DFT results

| crystal | space group | system | observed | method | remark | average volume per atom [Å³ per atom] |
|---|---|---|---|---|---|---|
| cooperite (PtS) | - | (001)-plane biaxial strain: -0.75% | unstrained PtS (P42/mmc): volume = 18.36 Å³/atom (diffraction) | GFN1-xTB (tight binding) | doubtful: it relaxed to a cell whose proportions differ from the given one's by over 8% | 19 |
| ZnAl2Se2S2 | P-4 | - | - | r2SCAN meta-GGA | - | 22 |
| H4PdO2I2 | Pmna | external pressure of 2.5 GPa | - | r2SCAN+rVV10 | - | 15 |
| U2Mn | P6/mmm | - | - | MS1 | doubtful | 16 |
| Ta2MnS2Se4 | P3m1 | FM ordering | - | rev-vdW-DF2 | - | 21 |
| Mg4AuCu2Ga | R-3m | - | - | DFT (PBEsol) | - | 16 |
| CSe2 | Pa-3 | external pressure of 2 GPa | - | PET-MAD-S 1.6+D3(BJ) (machine-learned potential) | - | 25 |
| Cr3Pd7 | C2/m | (010)-layered antiferromagnetic order | - | r2SCAN meta-GGA | - | 15 |
| TaNi7 | C2/m | without spin polarization | - | DFT (PBEsol) | - | 11 |
| Pb4SiGe3 | Pmm2 | - | - | r2SCAN meta-GGA | - | 30 |
| AgC2N3 | Cmcm | - | AgC2N3 (Pnma): volume = 14.53 Å³/atom (diffraction) | DFT-LDA | - | 12 |
| Zr2Ag5 | I4/mmm | - | - | DFT (PBEsol) | - | 18 |